When ordered W0.75Mo0.25O3 (I4mm) (P = 2 GPa) is calculated with HSE06@PBE, the theoretical smallest direct gap is 2.005 eV.

When ordered Sn0.25Si0.25Ge0.5O2 (C2/m) (C2/m ordered phase, 33% dissimilar pairs) is calculated with RPBE (remark: doubtful: it includes the strain energy of another functional's geometry), the energy relative to the P-1 order is 24.85 meV/atom.

When ordered Mg0.5Zn0.5O (P4/mmm) (-2.25% biaxial strain parallel to (100)) is calculated with PBE, the volume is 9.6 Å³ per atom.

We ran r2SCAN on BaSnZr2O6 (Pmm2) (remark: doubtful) and found that its hole mass (harmonic mean over directions) is 2.056 m_e.

When CrNiAs (P-62m) is calculated with LDA, the magnetic moment is 0.42 μB per atom. Experiment gives it a saturation moment per atom of 0.3713 μB (powder, 4.2 K, SQUID magnetometry).

We ran PBE on CuCl2 (P2_1/c) (remark: doubtful) and found that its lattice constant a is 4.107 Å.

When Ti3VO8 (C2/m) is calculated with SevenNet-0 (machine-learned potential), the lowest optical phonon at the zone centre (negative if imaginary) is -74.83 cm⁻¹.

When a two-dimensional (2D) nanosheet of TiSTe (uniaxial strain ε_xx = +2%, x ∥ shortest lattice vector) is calculated with PBE (remark: doubtful), the work function is 5.00 eV.

When a two-dimensional (2D) nanosheet of NiO (under an in-plane biaxial strain of -1%) is calculated with MS2, the magnetic moment is 0.55 μB per atom.

When Zn4S3Se (P3m1) is calculated with PBEsol, the theoretical smallest direct gap is 1.567 eV.

We ran HSE06@PBE on ordered Sn0.5Si0.5O2 (P2_1) (+3.6% axial strain along [100] at fixed cross-section) and found that its theoretical smallest direct gap is 4.444 eV.

We ran PBE on Ti4ZnGeC2 (P-6m2) (-1% biaxial strain parallel to (10-10)) and found that its lattice constant c is 13.22 Å, its density is 5.450 g/cm³, its mean distance to the nearest neighbour is 2.275 Å, its shortest distance from C to its first shell of neighbours is 2.098 Å, its longest distance from C to its first shell of neighbours is 2.125 Å and its strain normal to the (10-10) plane is 0.527 %.